Relaxed structures from a DFT study of C on Mo's site in MoS2 (R3m)

They can include metastable forms and reference structures, such as a clean host or a free molecule. Learned potentials proposed many of the starting structures, and made any amorphous part.

A periodic cell (CMo15S32, charge -2), relaxed in HSE06 with forces of up to 0.16 eV/Å left:
48
Lattice="6.3508 -3.6667 -6.1949 0 7.3333 -6.1949 6.3508 3.6667 6.1949" pbc="T T T"
S 4.778 0.864 -7.683
S 7.926 0.918 -7.704
S 6.356 3.661 -7.72
S 9.511 3.664 -7.703
S 7.989 6.424 -7.676
S 6.401 -2.046 -7.476
S 11.322 6.472 -7.476
Mo 3.185 1.846 -6.188
Mo 6.346 1.834 -6.166
Mo 9.51 1.834 -6.169
Mo 4.737 4.594 -6.221
Mo 7.931 4.578 -6.164
Mo 6.344 7.308 -6.184
Mo 4.759 -0.914 -6.074
Mo 7.99 -0.873 -6.116
Mo 11.101 4.501 -6.12
Mo 9.517 7.326 -6.076
S 1.015 6.737 -5.294
S 3.134 3.731 -4.684
S 6.308 3.686 -4.661
S 4.689 6.414 -4.684
S 4.753 0.968 -4.606
S 7.935 0.957 -4.608
S 9.488 3.636 -4.612
S 7.901 6.393 -4.607
S 6.387 -1.699 -4.531
S 11.018 6.307 -4.535
S 4.776 -0.903 -1.566
S 9.531 7.307 -1.578
S 6.373 1.825 -1.494
S 3.182 1.89 -1.517
S 4.764 4.573 -1.499
S 7.948 4.555 -1.497
S 6.294 7.286 -1.526
S 9.559 1.807 -1.445
Mo 3.172 0.026 -0.074
Mo 7.908 8.222 -0.083
Mo 4.774 2.74 0.032
Mo 6.357 5.484 0.027
Mo 7.954 2.733 0.052
S 3.178 1.79 1.56
S 6.347 1.802 1.56
S 9.535 1.825 1.618
S 4.761 4.577 1.564
S 7.957 4.59 1.56
S 6.388 7.339 1.554
S 7.919 2.752 4.491
C 6.586 3.521 5.457

A periodic cell (CMo15S32, charge +2), relaxed in HSE06:
48
Lattice="6.3508 -3.6667 -6.1949 0 7.3333 -6.1949 6.3508 3.6667 6.1949" pbc="T T T"
C 6.538 3.561 -11.486
S 4.767 0.988 -7.798
S 3.137 3.729 -7.697
S 6.308 3.706 -7.727
S 4.689 6.422 -7.715
S 0.873 6.824 -6.93
Mo 6.349 1.841 -6.226
Mo 4.728 4.618 -6.168
Mo 7.946 4.588 -6.229
Mo 6.354 7.32 -6.211
Mo 1.576 4.568 -6.129
Mo 3.177 7.347 -6.137
S 6.415 -1.987 -4.793
S 11.288 6.443 -4.783
S 4.784 0.865 -4.709
S 7.944 0.922 -4.711
S 6.358 3.678 -4.676
S 9.534 3.67 -4.696
S 8.003 6.428 -4.715
S 3.175 3.63 -4.625
S 4.784 6.447 -4.621
S 1.601 6.409 -4.446
S 9.554 1.825 -1.659
S 7.894 -0.94 -1.596
S 3.173 1.778 -1.567
S 6.362 1.801 -1.584
S 0.039 1.934 -1.605
S 1.599 4.624 -1.575
S 4.775 4.576 -1.585
S 7.965 4.587 -1.591
S 3.159 7.313 -1.586
S 6.391 7.357 -1.556
S 4.708 10.014 -1.599
Mo 9.535 -0.038 -0.14
Mo 4.773 2.733 -0.058
Mo 7.975 2.733 -0.087
Mo 1.63 2.783 -0.071
Mo 11.156 2.766 -0.14
Mo 6.371 5.484 -0.051
Mo 4.75 8.204 -0.068
Mo 3.202 5.497 -0.036
Mo 9.528 5.496 -0.022
S 9.591 1.802 1.392
S 6.4 1.842 1.476
S 3.212 1.865 1.509
S 7.953 4.537 1.485
S 4.79 4.562 1.49
S 6.339 7.28 1.512

A periodic cell (CMo15S32, net moment 2 μB), relaxed in HSE06 with forces of up to 0.14 eV/Å left:
48
Lattice="6.3508 -3.6667 -6.1949 0 7.3333 -6.1949 6.3508 3.6667 6.1949" pbc="T T T"
C 6.577 3.54 -11.571
S 4.763 0.974 -7.791
S 3.142 3.728 -7.707
S 6.318 3.695 -7.731
S 4.699 6.419 -7.715
S 0.963 6.778 -7.012
Mo 3.188 1.837 -6.21
Mo 6.353 1.84 -6.228
Mo 4.744 4.603 -6.177
Mo 7.947 4.588 -6.23
Mo 6.355 7.318 -6.21
Mo 1.574 4.561 -6.114
Mo 3.191 7.35 -6.121
S 6.416 -2.02 -4.847
S 11.321 6.462 -4.845
S 4.788 0.865 -4.708
S 7.938 0.919 -4.696
S 6.366 3.671 -4.678
S 9.532 3.675 -4.691
S 8.004 6.428 -4.714
S 3.193 3.635 -4.622
S 4.794 6.431 -4.623
S 1.597 6.413 -4.46
S 7.908 -0.93 -1.59
S 3.18 1.79 -1.559
S 6.354 1.807 -1.571
S 9.538 1.835 -1.638
S 0.044 1.947 -1.625
S 1.597 4.628 -1.582
S 4.771 4.58 -1.566
S 7.962 4.594 -1.575
S 3.153 7.311 -1.586
S 6.395 7.352 -1.558
S 4.7 10.003 -1.624
Mo 9.536 -0.003 -0.12
Mo 7.963 2.74 -0.065
Mo 1.629 2.793 -0.08
Mo 11.127 2.751 -0.123
Mo 4.751 8.199 -0.078
Mo 4.778 2.742 -0.038
Mo 3.181 5.505 -0.028
Mo 6.367 5.489 -0.036
S 9.57 1.815 1.432
S 6.388 1.835 1.49
S 3.193 1.883 1.514
S 4.78 4.574 1.498
S 7.954 4.553 1.495
S 6.315 7.293 1.519

A periodic cell (CMo15S32), relaxed in HSE06 with forces of up to 0.14 eV/Å left:
48
Lattice="6.3508 -3.6667 -6.1949 0 7.3333 -6.1949 6.3508 3.6667 6.1949" pbc="T T T"
C 6.531 3.567 -11.55
S 4.771 1.001 -7.802
S 7.884 6.385 -7.795
S 3.114 3.737 -7.701
S 6.312 3.697 -7.735
S 4.671 6.439 -7.7
S 0.902 6.812 -6.995
Mo 3.187 1.84 -6.213
Mo 6.358 1.845 -6.228
Mo 4.729 4.608 -6.187
Mo 7.944 4.582 -6.232
Mo 6.354 7.319 -6.213
S 6.423 -1.993 -4.833
S 11.305 6.437 -4.83
S 4.795 0.874 -4.713
S 7.941 0.931 -4.68
S 6.352 3.678 -4.684
S 9.523 3.663 -4.679
S 8.006 6.421 -4.724
S 3.168 3.652 -4.64
S 4.767 6.443 -4.648
S 1.556 6.436 -4.461
S 9.568 1.818 -1.659
S 3.19 1.81 -1.561
S 6.366 1.804 -1.575
S 0.063 1.953 -1.607
S 1.607 4.624 -1.582
S 4.779 4.576 -1.559
S 7.972 4.59 -1.578
S 3.169 7.307 -1.581
S 6.387 7.33 -1.56
S 4.709 9.99 -1.611
Mo 9.539 -0.064 -0.159
Mo 11.175 2.781 -0.153
Mo 7.988 2.728 -0.082
Mo 1.671 2.795 -0.051
Mo 4.792 2.736 -0.033
Mo 3.181 5.502 -0.024
Mo 6.381 5.474 -0.028
Mo 4.78 8.155 -0.044
Mo 3.147 0.068 0.073
Mo 7.862 8.24 0.075
S 9.619 1.784 1.376
S 6.417 1.833 1.486
S 3.217 1.898 1.54
S 7.974 4.533 1.493
S 4.789 4.565 1.502
S 6.321 7.258 1.545

A periodic cell (CMo15S32, charge +1, net moment 1 μB), relaxed in DD-RSH-CAM:
48
Lattice="6.3508 -3.6667 -6.1949 0 7.3333 -6.1949 6.3508 3.6667 6.1949" pbc="T T T"
C 6.531 3.564 -11.511
S 4.771 0.99 -7.801
S 3.128 3.732 -7.703
S 6.316 3.699 -7.734
S 4.682 6.43 -7.712
S 0.877 6.825 -6.956
Mo 6.355 1.842 -6.229
Mo 4.735 4.611 -6.183
Mo 7.949 4.587 -6.235
Mo 1.552 4.574 -6.124
Mo 3.163 7.367 -6.13
S 6.415 -1.987 -4.807
S 11.293 6.443 -4.802
S 4.791 0.866 -4.714
S 7.942 0.927 -4.694
S 6.36 3.678 -4.683
S 9.527 3.667 -4.689
S 8.009 6.427 -4.725
S 3.181 3.641 -4.633
S 4.78 6.443 -4.638
S 1.581 6.421 -4.452
S 9.559 1.825 -1.663
S 7.896 -0.94 -1.6
S 3.181 1.797 -1.561
S 6.363 1.804 -1.582
S 0.055 1.938 -1.608
S 1.604 4.622 -1.579
S 4.778 4.575 -1.569
S 7.968 4.592 -1.586
S 3.164 7.308 -1.585
S 6.386 7.342 -1.556
S 4.721 10 -1.608
Mo 9.544 -0.042 -0.151
Mo 7.981 2.732 -0.085
Mo 1.645 2.788 -0.062
Mo 11.161 2.766 -0.145
Mo 4.761 8.186 -0.058
Mo 6.357 -0.011 -0.021
Mo 4.785 2.734 -0.044
Mo 3.19 5.5 -0.03
Mo 6.377 5.479 -0.038
Mo 9.536 5.5 -0.022
S 9.601 1.796 1.387
S 6.41 1.835 1.481
S 3.212 1.881 1.522
S 7.966 4.537 1.49
S 4.789 4.563 1.496
S 6.327 7.274 1.526

A periodic cell (CMo15S32, charge -1, net moment 1 μB), relaxed in DD-RSH-CAM with forces of up to 0.20 eV/Å left:
48
Lattice="6.3508 -3.6667 -6.1949 0 7.3333 -6.1949 6.3508 3.6667 6.1949" pbc="T T T"
S 4.783 0.866 -7.68
S 7.93 0.927 -7.704
S 6.353 3.665 -7.709
S 9.507 3.657 -7.701
S 7.993 6.418 -7.668
Mo 3.184 1.842 -6.185
Mo 6.348 1.836 -6.16
Mo 9.514 1.831 -6.164
Mo 4.731 4.597 -6.215
Mo 7.933 4.576 -6.155
Mo 6.345 7.309 -6.181
Mo 4.788 -0.9 -6.057
Mo 8.002 -0.871 -6.13
Mo 9.521 7.291 -6.055
S 0.946 6.778 -5.34
S 3.122 3.73 -4.691
S 6.305 3.688 -4.654
S 4.677 6.424 -4.689
S 6.395 -1.712 -4.556
S 4.759 0.985 -4.593
S 7.94 0.954 -4.6
S 9.498 3.634 -4.604
S 11.038 6.313 -4.556
S 7.887 6.385 -4.596
S 4.767 -0.895 -1.556
S 9.519 7.308 -1.569
S 6.389 1.827 -1.486
S 3.196 1.89 -1.525
S 7.953 4.543 -1.493
S 4.768 4.568 -1.496
S 6.302 7.268 -1.533
S 9.585 1.792 -1.405
S 0.058 1.653 -1.315
S 4.951 10.114 -1.317
Mo 3.152 0.042 -0.07
Mo 7.882 8.23 -0.08
Mo 4.777 2.735 0.036
Mo 6.362 5.476 0.031
Mo 7.967 2.729 0.067
Mo 4.755 8.157 0.06
S 3.179 1.794 1.562
S 6.352 1.798 1.566
S 9.547 1.819 1.64
S 4.765 4.572 1.567
S 7.963 4.589 1.567
S 6.385 7.333 1.556
S 7.914 2.755 4.482
C 6.553 3.541 5.4

A periodic cell (CMo15S32, charge -2), relaxed in DD-RSH-CAM with forces of up to 0.12 eV/Å left:
48
Lattice="6.3508 -3.6667 -6.1949 0 7.3333 -6.1949 6.3508 3.6667 6.1949" pbc="T T T"
S 4.778 0.865 -7.683
S 7.926 0.918 -7.704
S 6.356 3.661 -7.72
S 9.511 3.663 -7.702
S 7.99 6.424 -7.675
S 6.401 -2.044 -7.476
S 11.321 6.472 -7.476
Mo 3.184 1.847 -6.189
Mo 6.346 1.834 -6.166
Mo 9.51 1.834 -6.17
Mo 4.738 4.594 -6.221
Mo 7.931 4.577 -6.164
Mo 6.344 7.307 -6.184
Mo 4.762 -0.912 -6.074
Mo 7.988 -0.873 -6.117
Mo 11.1 4.502 -6.12
Mo 9.518 7.323 -6.076
S 1.012 6.739 -5.294
S 3.134 3.733 -4.685
S 6.309 3.686 -4.661
S 4.689 6.413 -4.685
S 4.753 0.969 -4.606
S 7.934 0.957 -4.608
S 9.488 3.636 -4.612
S 7.902 6.392 -4.607
S 6.388 -1.699 -4.529
S 11.02 6.307 -4.532
S 4.776 -0.903 -1.566
S 9.532 7.307 -1.578
S 6.373 1.825 -1.493
S 3.181 1.889 -1.515
S 4.764 4.572 -1.499
S 7.947 4.555 -1.496
S 6.294 7.287 -1.525
S 9.56 1.806 -1.443
Mo 3.17 0.022 -0.074
Mo 7.909 8.224 -0.084
Mo 4.773 2.74 0.032
Mo 6.356 5.484 0.027
Mo 7.955 2.733 0.052
S 3.177 1.789 1.558
S 6.347 1.802 1.559
S 9.536 1.824 1.617
S 4.762 4.577 1.564
S 7.957 4.59 1.56
S 6.389 7.341 1.552
S 7.918 2.753 4.49
C 6.585 3.522 5.456

A periodic cell (CMo15S32, charge +2), relaxed in DD-RSH-CAM:
48
Lattice="6.3508 -3.6667 -6.1949 0 7.3333 -6.1949 6.3508 3.6667 6.1949" pbc="T T T"
C 6.536 3.563 -11.48
S 4.767 0.987 -7.799
S 3.135 3.734 -7.694
S 6.308 3.706 -7.723
S 4.685 6.422 -7.713
S 0.87 6.826 -6.924
Mo 6.348 1.838 -6.226
Mo 4.731 4.615 -6.166
Mo 7.945 4.588 -6.229
Mo 6.355 7.319 -6.212
Mo 1.574 4.568 -6.126
Mo 3.176 7.346 -6.135
S 6.412 -1.982 -4.795
S 11.284 6.443 -4.783
S 4.785 0.859 -4.711
S 7.943 0.921 -4.712
S 6.36 3.676 -4.676
S 9.536 3.67 -4.699
S 8.008 6.431 -4.718
S 3.178 3.629 -4.625
S 4.784 6.446 -4.622
S 1.601 6.409 -4.444
S 9.553 1.826 -1.661
S 7.896 -0.936 -1.594
S 3.168 1.776 -1.565
S 6.357 1.803 -1.583
S 0.04 1.925 -1.615
S 1.598 4.622 -1.573
S 4.775 4.577 -1.582
S 7.963 4.591 -1.589
S 3.162 7.317 -1.58
S 6.391 7.362 -1.554
S 4.717 10.018 -1.608
Mo 9.542 -0.037 -0.144
Mo 4.769 2.731 -0.057
Mo 7.975 2.732 -0.091
Mo 1.626 2.78 -0.071
Mo 11.158 2.759 -0.145
Mo 4.754 8.208 -0.065
Mo 3.201 5.495 -0.036
Mo 6.372 5.488 -0.05
Mo 9.53 5.495 -0.024
S 9.591 1.803 1.389
S 6.401 1.842 1.474
S 3.21 1.866 1.508
S 7.954 4.537 1.482
S 4.79 4.563 1.487
S 6.338 7.281 1.513

A periodic cell (CMo15S32, net moment 2 μB), relaxed in DD-RSH-CAM with forces of up to 0.13 eV/Å left:
48
Lattice="6.3508 -3.6667 -6.1949 0 7.3333 -6.1949 6.3508 3.6667 6.1949" pbc="T T T"
C 6.576 3.541 -11.57
S 4.764 0.975 -7.79
S 3.142 3.729 -7.707
S 6.318 3.696 -7.73
S 4.698 6.419 -7.714
S 0.96 6.779 -7.012
Mo 3.187 1.837 -6.21
Mo 6.353 1.84 -6.228
Mo 4.744 4.603 -6.177
Mo 7.948 4.587 -6.23
Mo 6.354 7.318 -6.209
Mo 1.575 4.563 -6.114
Mo 3.19 7.348 -6.12
S 6.416 -2.018 -4.847
S 11.32 6.461 -4.845
S 4.788 0.866 -4.709
S 7.938 0.92 -4.697
S 6.366 3.671 -4.678
S 9.531 3.675 -4.691
S 8.005 6.429 -4.715
S 3.194 3.635 -4.622
S 4.793 6.431 -4.623
S 1.596 6.413 -4.459
S 7.908 -0.93 -1.589
S 3.18 1.79 -1.558
S 6.354 1.807 -1.57
S 9.539 1.835 -1.638
S 0.044 1.946 -1.628
S 1.597 4.628 -1.582
S 4.772 4.58 -1.566
S 7.962 4.594 -1.575
S 3.154 7.311 -1.586
S 6.395 7.352 -1.557
S 4.701 10.003 -1.627
Mo 9.537 -0.005 -0.121
Mo 7.964 2.74 -0.066
Mo 1.629 2.792 -0.079
Mo 11.129 2.751 -0.124
Mo 4.751 8.2 -0.078
Mo 4.778 2.742 -0.038
Mo 3.182 5.504 -0.028
Mo 6.367 5.489 -0.035
S 9.571 1.814 1.43
S 6.389 1.834 1.489
S 3.193 1.883 1.513
S 4.781 4.573 1.499
S 7.953 4.553 1.494
S 6.315 7.293 1.518

A periodic cell (CMo15S32), relaxed in DD-RSH-CAM with forces of up to 0.20 eV/Å left:
48
Lattice="6.3508 -3.6667 -6.1949 0 7.3333 -6.1949 6.3508 3.6667 6.1949" pbc="T T T"
C 6.535 3.567 -11.551
S 4.769 0.999 -7.801
S 3.111 3.737 -7.697
S 6.312 3.698 -7.734
S 4.672 6.44 -7.696
S 0.907 6.81 -6.996
Mo 3.187 1.84 -6.212
Mo 6.359 1.845 -6.227
Mo 4.729 4.607 -6.188
Mo 7.945 4.583 -6.233
Mo 6.355 7.319 -6.212
S 6.423 -1.992 -4.833
S 11.306 6.437 -4.832
S 4.794 0.872 -4.714
S 7.939 0.931 -4.68
S 6.352 3.679 -4.687
S 9.522 3.663 -4.682
S 8.01 6.422 -4.726
S 3.166 3.652 -4.642
S 4.769 6.443 -4.65
S 1.558 6.434 -4.459
S 9.568 1.817 -1.659
S 7.883 -0.944 -1.6
S 3.192 1.813 -1.562
S 6.366 1.805 -1.574
S 0.072 1.956 -1.608
S 1.606 4.629 -1.584
S 4.779 4.576 -1.558
S 7.972 4.588 -1.576
S 3.168 7.308 -1.581
S 6.386 7.326 -1.563
S 4.711 9.983 -1.614
Mo 9.542 -0.064 -0.163
Mo 11.173 2.777 -0.152
Mo 7.989 2.726 -0.08
Mo 1.67 2.797 -0.053
Mo 4.791 2.736 -0.033
Mo 3.18 5.503 -0.025
Mo 6.381 5.473 -0.028
Mo 4.785 8.153 -0.041
Mo 3.145 0.071 0.075
Mo 7.852 8.24 0.076
S 9.617 1.783 1.377
S 6.414 1.834 1.486
S 3.214 1.903 1.542
S 7.973 4.532 1.494
S 4.788 4.565 1.5
S 6.315 7.254 1.549

A periodic cell (CMo15S32, charge -1, net moment 1 μB), relaxed in HSE06 with forces of up to 0.11 eV/Å left:
48
Lattice="6.3508 -3.6667 -6.1949 0 7.3333 -6.1949 6.3508 3.6667 6.1949" pbc="T T T"
S 4.77 0.926 -7.705
S 7.918 0.866 -7.678
S 3.192 3.658 -7.703
S 6.35 3.666 -7.71
S 4.709 6.417 -7.669
Mo 3.187 1.832 -6.164
Mo 6.355 1.837 -6.16
Mo 9.521 1.842 -6.183
Mo 4.77 4.576 -6.156
Mo 7.975 4.599 -6.212
Mo 6.359 7.311 -6.179
Mo 4.698 -0.874 -6.129
Mo 7.912 -0.9 -6.056
Mo 3.18 7.29 -6.056
S 11.749 6.774 -5.336
S 6.397 3.689 -4.654
S 9.583 3.732 -4.687
S 8.029 6.425 -4.686
S 6.311 -1.708 -4.558
S 4.76 0.954 -4.604
S 7.945 0.984 -4.596
S 3.203 3.634 -4.606
S 1.671 6.312 -4.556
S 4.815 6.385 -4.597
S 7.934 -0.896 -1.555
S 3.183 7.31 -1.565
S 6.311 1.826 -1.487
S 9.503 1.893 -1.526
S 4.746 4.542 -1.493
S 7.932 4.568 -1.496
S 6.4 7.267 -1.534
S 3.113 1.792 -1.406
S 12.64 1.645 -1.322
S 7.741 10.115 -1.323
Mo 9.55 0.049 -0.072
Mo 4.825 8.228 -0.079
Mo 7.923 2.736 0.035
Mo 6.339 5.475 0.031
Mo 4.736 2.728 0.067
Mo 7.943 8.156 0.06
S 3.154 1.818 1.638
S 6.35 1.798 1.567
S 9.522 1.798 1.565
S 4.739 4.588 1.568
S 7.936 4.573 1.567
S 6.32 7.33 1.56
S 4.79 2.757 4.479
C 6.147 3.54 5.407

A periodic cell (CMo15S32, charge -1, net moment 1 μB), relaxed in DD-RSH-CAM:
48
Lattice="6.3508 -3.6667 -6.1949 0 7.3333 -6.1949 6.3508 3.6667 6.1949" pbc="T T T"
S 4.77 0.927 -7.705
S 7.918 0.867 -7.678
S 3.192 3.658 -7.703
S 6.349 3.666 -7.709
S 4.708 6.418 -7.668
Mo 3.187 1.832 -6.165
Mo 6.355 1.837 -6.16
Mo 9.522 1.842 -6.183
Mo 4.769 4.576 -6.156
Mo 7.973 4.598 -6.212
Mo 6.359 7.31 -6.18
Mo 4.701 -0.873 -6.129
Mo 7.912 -0.901 -6.056
Mo 3.178 7.291 -6.056
S 11.751 6.774 -5.336
S 6.396 3.688 -4.654
S 9.583 3.733 -4.688
S 8.029 6.424 -4.687
S 6.309 -1.709 -4.556
S 4.76 0.955 -4.603
S 7.944 0.984 -4.596
S 3.203 3.634 -4.606
S 1.669 6.311 -4.553
S 4.814 6.385 -4.598
S 7.935 -0.897 -1.554
S 3.182 7.311 -1.565
S 6.311 1.825 -1.486
S 9.505 1.892 -1.525
S 4.747 4.542 -1.492
S 7.932 4.568 -1.497
S 6.4 7.268 -1.533
S 3.114 1.792 -1.405
S 12.641 1.647 -1.322
S 7.742 10.115 -1.322
Mo 9.552 0.046 -0.072
Mo 4.824 8.229 -0.079
Mo 7.924 2.736 0.035
Mo 6.34 5.476 0.03
Mo 4.736 2.728 0.067
Mo 7.943 8.158 0.061
S 3.153 1.819 1.638
S 6.351 1.798 1.566
S 9.522 1.797 1.562
S 4.74 4.588 1.568
S 7.936 4.572 1.566
S 6.319 7.331 1.559
S 4.791 2.757 4.478
C 6.147 3.54 5.407
